## β-tellurium(VI) oxide
DD-r2SCANH with spin-orbit coupling results
computed bandgap: 3.97 eV
observed: band gap = 3.25 eV (VF3-type rhombohedral (phase I, beta-TeO3), powder)

## CdZn3O4 (space group P-43m)
HSE06 results
computed bandgap: 1.90 eV
observed: CdZn3O4 (alloy, P63mc): band gap = 2.46 eV (film, near-band-edge luminescence)

## Ca2GaSb(BO3)4 (space group P-1, no. 2)
HSE06 results
computed bandgap: 5.36 eV

## Rb2LiAlF6 (space group Fm-3m, no. 225)
r2SCAN results
computed bandgap: 8.66 eV

## Cu11MgHg6Sn5BTe24 (space group P1, no. 1)
HSEsol results
computed bandgap: 0.51 eV

## sodium tetrasilicate (space group Ccc2, no. 37)
r2SCAN+rVV10 results
computed bandgap: 5.31 eV

## La16Ni7VO24F16 (space group P-1, no. 2)
r2SCAN+U results
computed bandgap: 1.19 eV

## Sr15Co2Sc2Ti6O35 (space group P-1, no. 2)
HSE06 results
computed bandgap: 1.18 eV

## LiHoO2 (space group P21/c, no. 14)
r2SCAN results
remark: 4f levels left out
computed bandgap: 4.75 eV

## Cu2BeSiTeSe3 (space group Pc, no. 7)
HSEsol results
computed bandgap: 2.18 eV

## Cd11Si4O18F2 (space group P4mm)
an optimally tuned hybrid with spin-orbit coupling results
computed bandgap: 3.69 eV

## Ba2LaZr3AsO8 (space group Pmma)
r2SCAN results
computed bandgap: 1.31 eV

## Na7Ga9S16 (space group P1, no. 1)
HSE06 results
computed bandgap: 3.03 eV

## LiAgBeGeS4 (space group I-4, no. 82)
HSE06 results
computed bandgap: 3.31 eV

## Ti2TaGe2C2 (space group R-3m, no. 166)
r2SCAN results
computed bandgap: 0.00 eV

## Cu2MgSnTe4 (space group I-42m)
HSE06 results
computed bandgap: 0.93 eV

## Ce3ON3 (space group I-43m, no. 217)
r2SCAN results
computed bandgap: 0.00 eV

## Ca12Cr11TaO48 (space group C222)
r2SCANh results
computed bandgap: 0.64 eV

## calcite-type indium(III) borate
HSE06 results
computed bandgap: 4.71 eV
observed: band gap = 5.4 eV (powder)

## Ga8Ti7RuO28 (space group P1, no. 1)
HSE06 results
computed bandgap: 2.87 eV

## Mg9Al (space group P-6m2, no. 187)
r2SCAN results
computed bandgap: 0.00 eV

## Mg2OS (space group Pmmn, no. 59)
r2SCAN results
computed bandgap: 3.94 eV

## Ti2GaN MAX phase
HSE06 results
computed bandgap: 0.00 eV

## LiMgCd2ZnInS6 (space group P2/m, no. 10)
HSE06 results
computed bandgap: 2.63 eV